Simulation summary

Compound; Symmetry; System; Method; Remark; Result; lab value
trigonal Fe2Sn; P-3m1, trigonal; -; PET-OMat-S (machine-learned potential); -; incompressibility 91 GPa; -
cubic Ta3Os; Pm-3n, cubic; -1.5% uniaxial strain along [110]; DFT (PBEsol); -; "near-Fermi-level density of states (DOS, window half-width ≈ 0.2 eV) 0.575 states/eV per atom; strain energy 3.215 meV per atom; σ_uniaxial (tensile > 0) -4.080 GPa"; -
rhombohedral CdIn2O4; R3m, rhombohedral; -; SevenNet-0 (machine-learned potential); -; incompressibility 129 GPa; -
orthorhombic Sc4CSeS2; Cccm, orthorhombic; -; r²SCAN+D3(BJ)-ATM; -; formation energy per atom -1.79 eV atom⁻¹; -
trigonal Ta2TiNb3C6; P3m1, trigonal; -; PET-MAD-S 1.6 (machine-learned potential); -; incompressibility 206 GPa; -
ZrSe3; P21/m; -0.8% uniaxial strain along [001]; HSE06+D3; -; "longest Zr bond length in the first coordination shell 2.869 angstrom; average transverse strain 0.057 %"; -
Ti2ZrC; P63/mmc; -; r2SCAN meta-GGA; -; minimum optical phonon frequency ω_min at the Γ point (imaginary modes negative) 27.15 1/cm; -
rhombohedral Al2NP; R3m, rhombohedral; at 8 GPa; r2SCAN meta-GGA; -; atomic volume 14.1 A^3/atom; -
cubic PdSe; Fm-3m, cubic; -; vdW-DF2; -; "near-Fermi-level density of states (DOS, window half-width ≈ 0.2 eV) 0.700 states/eV per atom; ⟨vF⟩ 8.075 10⁵ m/s; energy per atom referenced to the R-3m structure -16.89 meV per atom"; -
monoclinic InBiS2; C2/c, monoclinic; -; r2SCAN meta-GGA; -; atomic volume 25.4 A^3/atom; -
NaLiMgZrSe4; P2/m; -; revPBE0; -; theoretical VBM–CBM gap 2.08 eV; -
orthorhombic AsO2; Pmna, orthorhombic; at 6 GPa; rev-vdW-DF2; -; atomic volume 12.5 A^3/atom; AsO2 (Pnma) at ambient pressure: volume 13.63 Å³/atom (diffraction)
tetragonal CaCuZn2Se4; I-42m, tetragonal; -; PET-OMat-S (machine-learned potential); -; "elastic stiffness constant C44 8.49 GPa; Poisson's ratio νH in the Hill approximation 0.443; longitudinal wave velocity of the polycrystalline aggregate 3.576 km/s; isotropic aggregate VS 1.145 km/s; θD from the mean sound velocity 131.7 K"; -
cubic Cs2InBiBr6; Fm-3m, cubic; -1% biaxial strain in the (001) plane; HSE06 hybrid DFT; -; atomic volume 41.5 A^3/atom; -
monoclinic C14H18Ag2Cl4N2; C2/m, monoclinic; +3% biaxial strain in the (001) plane; MACE-MPA-0+D3(BJ) (machine-learned potential); -; "strain energy 1.963 meV per atom; average of the two in-plane principal stresses (tension taken as positive) 0.836 GPa"; -
monoclinic Sn2PtSe6; C2/m, monoclinic; -; rSCAN; doubtful: it includes the strain energy of another functional's geometry; formation energy per atom -0.45 eV atom⁻¹; -
rhombohedral MgPb3S3Se; R3m, rhombohedral; +4.5% biaxial strain in the (0001) plane, other dimensions held; BLYP; -; "strain energy 29.89 meV per atom; average of the two in-plane principal stresses (tension taken as positive) 3.438 GPa"; -
Hf3ZrO8; Amm2; +3% biaxial strain in the (001) plane, other dimensions held; DFT (PBEsol); without LO-TO splitting; maximum zone-center phonon frequency (no LO-TO splitting) 631 1/cm; -
C12H32N2Se9; C2; -; optB88-vdW; -; atomic volume 12.5 A^3/atom; -
monoclinic In3AlGaP2As3; Pm, monoclinic; -0.8% uniaxial strain along [001]; HSE06 hybrid DFT; -; "a-axis lattice constant 7.168 angstrom; b-axis lattice constant 4.146 angstrom; c 16.98 angstrom; D_calc 4.837 g/cm³; ⟨dNN⟩ 2.493 angstrom; shortest Al–neighbor distance in the first coordination shell 2.435 angstrom"; -
Rb2CaSe2O8; R-3m; -; r2SCAN meta-GGA; -; "G_Hill 22.33 GPa; E_Hill 57.66 GPa; elastic stiffness constant C11 75.41 GPa; elastic stiffness constant C12 36.30 GPa; elastic stiffness constant C13 25.98 GPa"; -
NbZrW2C4; P-1; -; HSE06 hybrid DFT; -; theoretical VBM–CBM gap 0.00 eV; -
hexagonal In3Sn; P63/mmc, hexagonal; -; DFT (PBEsol); -; formation energy per atom 0.01 eV atom⁻¹; -
tetragonal MgHfNbAg; P4mm, tetragonal; -; r2SCAN meta-GGA; -; atomic volume 19.1 A^3/atom; -
monoclinic MnTiVSe4; Cm, monoclinic; spins up-up-down-down; mBEEF; -; "near-Fermi-level density of states (DOS, window half-width ≈ 0.4 eV) 0.517 states/eV per atom; largest local magnetic moment (spin contribution) 4.044 Bohr magnetons; energy relative to the ferromagnetically initialized state 18.69 meV per Mn atom"; -
tetragonal V2Si; I4/mcm, tetragonal; on the lattice of Ta2Si; r2SCAN meta-GGA; -; near-Fermi-level density of states (DOS, window half-width ≈ 0.2 eV) 1.084 states/eV per atom; -
rhombohedral Ge3Si6C; R3m, rhombohedral; +2% biaxial strain in the (0001) plane; HLE17; -; near-Fermi-level density of states (DOS, window half-width ≈ 0.2 eV) 0.042 states/eV per atom; -
orthorhombic In4GaAs3Sb2; Imm2, orthorhombic; +1.5% biaxial strain in the (010) plane; DFT (PBEsol); -; "near-Fermi-level density of states (DOS, window half-width ≈ 0.2 eV) 0.547 states/eV per atom; strain energy 4.481 meV per atom; average of the two in-plane principal stresses (tension taken as positive) 2.047 GPa"; -
SrAuBi; P-6m2; -; PET-MAD-S 1.6 (machine-learned potential); -; "elastic stiffness constant C44 18.03 GPa; Poisson's ratio νH in the Hill approximation 0.294; longitudinal wave velocity of the polycrystalline aggregate 2.908 km/s; isotropic aggregate VS 1.571 km/s; θD from the mean sound velocity 167.4 K"; -
MgAl2O4 spinel; -; -1.5% biaxial strain in the (110) plane, other dimensions held; SCAN; -; reciprocal of the direction-averaged inverse hole effective mass 2.083 m_e; -
Ti3PbO; Pm-3m; -; MS-B86bl; doubtful; formation energy per atom -1.00 eV atom⁻¹; -
tetragonal Rb2GeClBr5; I4mm, tetragonal; +1.6% biaxial strain in the (001) plane; PET-MAD-S 1.6 (machine-learned potential); -; atomic volume 32.0 A^3/atom; -